Calculations on an atomically thin sheet of SnS₂ (bilayer, parallel stacking, S over Sn) with LDA yield an EA of 5.7 eV.

With PET-MAD-S 1.6 (machine-learned potential), we obtain for TiW₂VC₂ (Pm) a Debye temperature from elastic wave velocities of 442.7 K.

Calculations on an atomically thin sheet of HfSeTe (bilayer, one layer rotated by 180°, Te directly above Hf) with vdW-DF2 (remark: doubtful) yield an EA of 5.1 eV.

Calculations on PtNiSi₂ (Pmn2₁) with LDA (remark: doubtful: the average over energy may be far from the value at the Fermi level itself, and can even change the other way) yield a near-Fermi-level density of states (DOS, window half-width ≈ 0.4 eV) of 0.297 states/eV per atom.

With PET-OMat-S (machine-learned potential), we obtain for ZrWSn2Se4S4 (C2/m) (1 + 1 superlattice) a volume per atom of 26 Å³ per atom.

Calculations on Ba3SrSb2 (Immm) with r²SCAN yield a near-Fermi-level density of states (DOS, window half-width ≈ 0.4 eV) of 0.452 states/eV per atom.

Calculations on TiAl (P-6m2) (1 + 1 superlattice) with GGA-PBEsol yield a volume per atom of 16 Å³ per atom.

With HSE06@PBE, we obtain for Ga4P2AsSb (Cm) a calculated E_gap of 0.8 eV.

Experiment gives W0.5Mo0.5SeS (alloy, P63/mmc) an optical gap of 1.74 eV (nanostructure, UV-Vis absorbance). Calculations on ordered W₀.₅Mo₀.₅SeS (P3m1) with GW (G₀W₀@PBE) yield a calculated E_gap of 1.3 eV.

Calculations on Ti₄Ta₂AlCrC₄ (P3̄m1) (superlattice period 2 + 2) with PET-OMat-S (machine-learned potential) yield a volume per atom of 13 Å³ per atom.

With GGA-PBE, we obtain for a sheet of ZrS2 (two layers, turned 180°, S over a deeper S) (remark: doubtful) an ionization energy of 6.3 eV.

Calculations on Ru₂IrNi (I4/mmm) with MACE-MPA-0 (machine-learned potential) yield a volume per atom of 13 Å³ per atom.

Calculations on ordered ZrS₁.₅Te₀.₅ (C2) with GGA-PBE yield a reciprocal of the direction-averaged inverse hole effective mass of 1.204 m_0.

With r²SCAN+D3(BJ), we obtain for ordered Ta₀.₅Nb₀.₅Se₀.₅S₀.₅Te (P3m1) (superlattice period 1 + 1) a volume per atom of 24 Å³ per atom.

With GGA-PBEsol, we obtain for ordered Ga₀.₅Al₀.₅N (Pmc2₁) an effective mass of electrons of 0.25 m_0.

When FeSO4 (Cmcm) is measured, the ordered moment is 4.1 μB (orthorhombic, for Fe, 4.2 K). Calculations on alpha-FeSO₄ (Cmcm) with GGA-PBEsol yield a largest local spin magnetic moment μ_spin of 3.516 μ_B.

With LDA+U, we obtain for an atomically thin sheet of CoO₂ an ionization energy of 8.6 eV.

As measured, Al (fcc, Fm-3m) has a density of 2.7 g/cm³. With GGA-PBEsol, we obtain for hcp Al (P6₃/mmc) a density of 2.748 g/cc, a ⟨d_NN⟩ of 2.825 Å, a unit-cell edge length a of 2.825 Å, a cell parameter along the c axis of 4.721 Å and a mean Al–neighbor distance (12 nearest neighbors) of 2.847 Å.

Calculations on an atomically thin sheet of WSeTe (2L, θ = 180°, Se-over-hollow registry) with r²SCAN+rVV10 (remark: doubtful) yield an ionization energy of 4.1 eV.

Measurements on ScAlO3 (Pnma) find a volume of 9.30 Å³/atom (diffraction). Calculations on ScAlO3 (Cm) with GGA-PBEsol yield a volume per atom of 11 Å³ per atom.

Calculations on ordered NiPdSi₀.₅Ge₁.₅ (Pm) (superlattice period 1 + 1) with r²SCAN yield a volume per atom of 14 Å³ per atom.

With GGA-PBEsol, we obtain for Mg3As2 (Pn-3m) a reciprocal of the direction-averaged inverse hole effective mass of 0.492 m_0.

Calculations on ordered Hf₂PtAl₀.₅Ga₀.₅ (Pmmm) (superlattice period 1 + 1) with LAK (remark: doubtful: it includes the strain energy of another functional's geometry) yield a formation energy per atom of -0.7 eV per atom.

With GGA-PBEsol, we obtain for HfZrCN (Pm) (superlattice period 2 + 2) a mean N–neighbor distance (6 nearest neighbors) of 2.296 Å and a mean C–neighbor distance (6 nearest neighbors) of 2.292 Å.